Tl3InTeSe3 (space group Cm) | HSE06 | computed band gap Eg: 0.6 eV
(NH4)3RbGe4Br12 (space group P1) | HSE06 | computed band gap Eg: 2.2 eV
barium metaniobate (space group Pbcn) | HSE06 | computed band gap Eg: 5.1 eV [expt.: BaNb2O6 (C2221): band gap = 3.84 eV (powder, diffuse reflectance)]
BiInN2 (space group Pnma) | r2SCAN+rVV10 | computed band gap Eg: 1.4 eV
PbAl9P9Te2S36 (space group P1) | HSE06 | computed band gap Eg: 1.3 eV
Sc2NbRu3 (space group Cmmm) | r²SCAN | computed band gap Eg: 0.0 eV
LiZr2Rh2CuSn2 (space group R3m) | HSE06 | computed band gap Eg: 0.7 eV
Zn3Mn2FeSn6N12 (space group I-4) | HSE06 | computed band gap Eg: 0.0 eV
alpha-gallium | r²SCAN | computed band gap Eg: 0.0 eV [expt.: band gap = 0 eV (a metal, no gap)]
MgBeS2 (space group Pna2_1) | r2SCAN+rVV10 | computed band gap Eg: 4.6 eV
CaPbSe2 (space group I41/amd) | HSE06 | computed band gap Eg: 1.8 eV
Ba16CuZn3Ga4N16 (space group Imm2) | optB86b-vdW | computed band gap Eg: 0.0 eV
CaAs2O6 (space group Pnma) | HSE06 | computed band gap Eg: 3.5 eV
DyMg2Rh3 (space group P-3m1) | PBEsol (remark: 4f levels left out) | computed band gap Eg: 0.0 eV
MgP4Te (space group Pc) | HSE06 | computed band gap Eg: 0.8 eV
HgGa2SiSb4 (space group I-42m) | HSE06 | computed band gap Eg: 0.5 eV
Zr3Ta2O11 (space group C2) | HSE06 | computed band gap Eg: 4.4 eV
LuAu3Ga2O6 (space group P6_3/mcm) | HSE06 | computed band gap Eg: 1.8 eV
delafossite CuCoO2 | HSE06 | computed band gap Eg: 2.5 eV
HfZrTa2O9 (space group C2/m) | HSE06 | computed band gap Eg: 4.5 eV
MgBe3Se4 (space group I-42m) | HSE06 | computed band gap Eg: 3.5 eV
Ba2GeAs2P2 (space group I2_12_12_1) | HSE06 | computed band gap Eg: 1.2 eV
Pb3Bi2Te6 (space group P3_112) | HSE06 | computed band gap Eg: 1.0 eV
Ta6Fe7 (space group R-3m) | r²SCAN | computed band gap Eg: 0.0 eV